{"formula": "monoclinic InGa₃Se₄", "sg": "Cm", "xc": "r2SCAN+D3(BJ)", "cell length a [Å]": 16.46, "cell length b [Å]": 3.815, "unit cell dimension c [Å]": 6.622, "density [g/cm³]": 5.159, "mean NN distance [Å]": 2.473, "lattice parameter β (conventional cell) [degrees]": 97.93}
{"formula": "monoclinic ScTaAl₂Si₂", "sg": "C2", "xc": "DFT (PBE)", "cell length a [Å]": 5.073, "cell length b [Å]": 8.590, "unit cell dimension c [Å]": 5.173, "density [g/cm³]": 5.610, "mean NN distance [Å]": 2.696, "average nearest-neighbor distance around Al (CN = 10) [Å]": 2.824}
{"formula": "rhombohedral FePd", "sg": "R3̄m", "xc": "DFT (PBEsol)", "cell length a [Å]": 2.675, "unit cell dimension c [Å]": 12.91}
{"formula": "trigonal Si₃Ge₂Sn", "sg": "P3m1", "case": "substitutional antimony on the tin site (SbSn), 1 of 4 replaced", "xc": "DFT (PBEsol)", "cell length a [Å]": 4.020, "unit cell dimension c [Å]": 9.873, "average nearest-neighbor distance at the 4-coordinate dopant site [Å]": 2.609, "relative variation of the volume per atom [%]": -0.057}
{"formula": "W₄Mo", "case": "(100) surface slab, approx. thickness: 13 Å, orientation: {211} (parent cubic basis)", "xc": "DFT (PBEsol)", "cell length a [Å]": 2.723, "cell length b [Å]": 4.459, "mean NN distance [Å]": 2.622, "thickness t measured between outermost atomic centres [Å]": 11.20}
{"formula": "cubic ZnO", "sg": "F4̄3m", "case": "substitutional yttrium on the zinc site (YZn), 1 of 16 replaced", "xc": "DFT (PBEsol)", "cell length a [Å]": 4.601, "average nearest-neighbor distance at the 4-coordinate dopant site [Å]": 2.131, "relative variation of the volume per atom [%]": 3.390}
{"formula": "orthorhombic Al₂SeS", "sg": "Pmn2₁", "xc": "DFT (PBE)", "cell length a [Å]": 3.748, "cell length b [Å]": 9.351, "unit cell dimension c [Å]": 5.799}
{"formula": "B4 MgO", "xc": "DFT (PBE)", "cell length a [Å]": 3.312, "unit cell dimension c [Å]": 5.112, "density [g/cm³]": 2.756, "mean NN distance [Å]": 1.990, "shortest interatomic distance d_min [Å]": 1.990, "observed": "MgO (periclase, cubic, Fm-3m): density = 3.6 g/cm³"}
{"formula": "beta-Si₃N₄", "case": "substitutional carbon on the nitrogen site (CN) (site 1 of 2), 1 of 24 replaced", "xc": "DFT (PBEsol)", "cell length a [Å]": 7.671, "unit cell dimension c [Å]": 2.906, "average nearest-neighbor distance at the 3-coordinate dopant site [Å]": 1.810, "relative variation of the volume per atom [%]": 0.947}
{"formula": "rhombohedral NaTlO₂", "sg": "R3̄m", "xc": "DFT (PBEsol)", "cell length a [Å]": 3.367, "unit cell dimension c [Å]": 16.50, "observed": "a = 3.35, c = 16.5 Å (powder, diffraction)"}
{"formula": "trigonal MoSSe", "sg": "P3m1", "case": "substitutional vanadium on the molybdenum site (site 3 of 4), 8.33% V-doped", "xc": "PBE+D3(BJ)", "cell length a [Å]": 3.215, "unit cell dimension c [Å]": 24.54, "average nearest-neighbor distance at the 6-coordinate dopant site [Å]": 2.358, "relative variation of the volume per atom [%]": -0.901}
{"formula": "monoclinic NbWSe₄", "sg": "Cm", "xc": "PBE+D3(BJ)", "cell length a [Å]": 12.57, "cell length b [Å]": 3.354, "unit cell dimension c [Å]": 5.809, "density [g/cm³]": 8.132, "mean NN distance [Å]": 2.545, "lattice parameter β (conventional cell) [degrees]": 98.86}
{"formula": "Cs2CuF6", "sg": "Fm-3m", "case": "O substituting for F, 16.7% O", "xc": "DFT (PBEsol)", "cell length a [Å]": 8.807, "average distance from the dopant site to its nearest neighbor [Å]": 1.768, "relative variation of the volume per atom [%]": -1.487}
{"formula": "orthorhombic Cd₂Zn₂Se₃Te", "sg": "Pmm2", "xc": "DFT (PBE)", "cell length a [Å]": 4.266, "cell length b [Å]": 8.583, "unit cell dimension c [Å]": 6.110}
{"formula": "rhombohedral ZnSiN₂", "sg": "R3m", "xc": "DFT (PBEsol)", "cell length a [Å]": 3.058, "unit cell dimension c [Å]": 15.49}
{"formula": "orthorhombic W₂SSe₃", "sg": "Pmn2₁", "xc": "r2SCAN+D3(BJ)", "cell length a [Å]": 3.266, "cell length b [Å]": 5.653, "unit cell dimension c [Å]": 12.94, "density [g/cm³]": 8.852, "mean NN distance [Å]": 2.467, "mean interlayer distance [Å]": 6.468}
{"formula": "rhombohedral Ga₄PAs₃", "sg": "R3m", "case": "substitutional silicon on the gallium site (SiGa) (site 4 of 4), biaxial ε∥ = -0.5% in (0001) ({111} in cubic indices), 1/16 substitution", "xc": "DFT (PBE)", "cell length a [Å]": 4.001, "unit cell dimension c [Å]": 39.53, "average nearest-neighbor distance at the 4-coordinate dopant site [Å]": 2.394, "relative variation of the volume per atom [%]": 0.243}
{"formula": "TiNbCuAl5", "sg": "P4/mmm", "case": "Hf substituting for Nb, 1 in 4", "xc": "r2SCAN meta-GGA", "cell length a [Å]": 3.822, "unit cell dimension c [Å]": 8.559, "average nearest-neighbor distance at the 12-coordinate dopant site [Å]": 2.889, "relative variation of the volume per atom [%]": 1.300}
{"formula": "trigonal CdZnO₂", "sg": "P3m1", "case": "substitutional tin on the cadmium site (SnCd) (site 2 of 2), 1 of 8 replaced", "xc": "DFT (PBEsol)", "cell length a [Å]": 3.364, "unit cell dimension c [Å]": 11.26, "average nearest-neighbor distance at the 4-coordinate dopant site [Å]": 2.017, "relative variation of the volume per atom [%]": -0.234}
{"formula": "orthorhombic YSc₂InN₄", "sg": "Pmmm", "case": "substitutional sulfur on the nitrogen site (SN) (next to 2 In, 2 Sc and 2 Y), 1 of 16 replaced", "xc": "DFT (PBEsol)", "cell length a [Å]": 3.310, "cell length b [Å]": 4.695, "unit cell dimension c [Å]": 6.544, "average nearest-neighbor distance at the 6-coordinate dopant site [Å]": 2.499, "relative variation of the volume per atom [%]": 3.068}
{"formula": "hexagonal InTe", "sg": "P6₃/mmc", "xc": "PBE+D3(BJ)", "cell length a [Å]": 4.317, "unit cell dimension c [Å]": 17.57}
{"formula": "cubic BaTiO₃", "sg": "Pm3̄m", "xc": "DFT-LDA", "cell length a [Å]": 3.939, "observed": "a = 4 Å (cubic perovskite, approximate)"}
{"formula": "L12 Pd3Pt", "sg": "Pm-3m", "xc": "DFT (PBE)", "cell length a [Å]": 3.943}
{"formula": "monoclinic FePS₃", "sg": "C2/m", "xc": "rev-vdW-DF2", "cell length a [Å]": 5.831, "cell length b [Å]": 10.15, "unit cell dimension c [Å]": 6.566, "lattice parameter β (conventional cell) [degrees]": 107.1, "observed": "a = 5.934, b = 10.294, c = 6.709 Å (single crystal, single-crystal XRD, on the paper's own axes)"}
{"formula": "tetragonal ScN", "sg": "I4/mmm", "case": "ε_biaxial = +1.6%, strain plane (001)", "xc": "DFT (PBEsol)", "cell length a [Å]": 3.213, "unit cell dimension c [Å]": 4.427}
{"formula": "orthorhombic In₄PAs₃", "sg": "Amm2", "case": "substitutional lead on the indium site (PbIn) (next to 2 As and 2 P), 25% Pb-doped", "xc": "DFT (PBEsol)", "cell length a [Å]": 4.336, "cell length b [Å]": 8.718, "unit cell dimension c [Å]": 12.31, "average nearest-neighbor distance at the 4-coordinate dopant site [Å]": 2.747, "relative variation of the volume per atom [%]": 5.683}
{"formula": "monoclinic PbGe₂SiO₈", "sg": "C2", "case": "substitutional nitrogen on the oxygen site (NO) (site 4 of 4), 12.5% N-doped", "xc": "DFT (PBE)", "cell length a [Å]": 7.157, "cell length b [Å]": 7.209, "unit cell dimension c [Å]": 7.736, "average distance from the dopant site to its nearest neighbor [Å]": 1.899, "relative variation of the volume per atom [%]": 1.570}
{"formula": "ZrTi2N3", "sg": "P-3m1", "xc": "DFT (PBEsol)", "cell length a [Å]": 3.063, "unit cell dimension c [Å]": 7.492}
{"formula": "orthorhombic TaW₂MoS₈", "sg": "Pmm2", "case": "substitutional bismuth on the tungsten site (BiW) (site 1 of 2), 1 of 4 replaced", "xc": "PBE+D3(BJ)", "cell length a [Å]": 3.289, "cell length b [Å]": 12.03, "unit cell dimension c [Å]": 5.660, "average nearest-neighbor distance at the 6-coordinate dopant site [Å]": 2.645, "relative variation of the volume per atom [%]": 5.792}
{"formula": "trigonal Ga₃NAs₂", "sg": "P3m1", "xc": "DFT-LDA", "cell length a [Å]": 3.711, "unit cell dimension c [Å]": 9.185, "density [g/cm³]": 5.656, "mean NN distance [Å]": 2.183, "shortest interatomic distance d_min [Å]": 1.926}
{"formula": "LiBeAs", "sg": "P4/nmm", "case": "P substituting for As, 1 in 8", "xc": "DFT (PBEsol)", "cell length a [Å]": 3.711, "unit cell dimension c [Å]": 6.159, "average nearest-neighbor distance at the 4-coordinate dopant site [Å]": 2.237, "relative variation of the volume per atom [%]": -1.237}
{"formula": "tetragonal InYAl₂N₄", "sg": "P4̄2m", "case": "substitutional carbon on the nitrogen site (CN), 6.25% C-doped", "xc": "DFT (PBEsol)", "cell length a [Å]": 4.688, "unit cell dimension c [Å]": 4.872, "average nearest-neighbor distance at the 4-coordinate dopant site [Å]": 2.128, "relative variation of the volume per atom [%]": 0.699}